Computed values

AlScSe3SrTe in Aem2 was studied in PET-OMAD-S (machine-learned potential), where its volume per atom equals 28.4 Å^3/atom.

In2MgP2 in R-3m was studied in PBEsol, where its volume per atom equals 22.4 Å^3/atom.

Within r2SCAN, Ag4SnSb in P4/mmm (+1% biaxial strain in the (110) plane) is found to have a volume per atom of 20.5 Å^3/atom.

Ag2HfIn in F-43m was studied in LDA, where its volume per atom equals 17.9 Å^3/atom.

Within PET-OMat-S (machine-learned potential), Fe2InMn in Fm-3m (remark: not the ground state) is found to have a volume per atom of 12.7 Å^3/atom.

BeHgS4Zn2 in R3m (uniaxially strained by +0.75% along [1-100]) was studied in PET-OMAD-S+D3(BJ) (machine-learned potential), where its volume per atom equals 18.7 Å^3/atom.

Within r²SCAN+SOC, In5N2P2As in R3m is found to have a volume per atom of 21.9 Å^3/atom.

Within BLYP, GaInMg6Sr in P4mm is found to have a volume per atom of 25.9 Å^3/atom.

Within r2SCAN, Mo4Pt in R-3m is found to have a volume per atom of 15.6 Å^3/atom.

When BaZnO2 (P3121) is measured, the volume is 17.00 Å³/atom (diffraction). Within r2SCAN, BaZnO2 (barium zincate) in Cmcm is found to have a volume per atom of 15.5 Å^3/atom.

AgNi3Pd in C2/c was studied in r²SCAN+rVV10, where its volume per atom equals 12.8 Å^3/atom.

Within PBEsol, Hg2SnGeP4 in I-4 is found to have a volume per atom of 23.5 Å^3/atom.

Within PET-OMAD-S (machine-learned potential), AgHfInPd in F-43m is found to have a volume per atom of 17.8 Å^3/atom.

Within HSE06, AsSbSr4 in Cmcm is found to have a volume per atom of 35.5 Å^3/atom.

Within HSE06, Br4Cu2Zn in P-42m is found to have a volume per atom of 26.4 Å^3/atom.

MoTa5 in P4/mmm was studied in r2SCAN, where its volume per atom equals 17.6 Å^3/atom.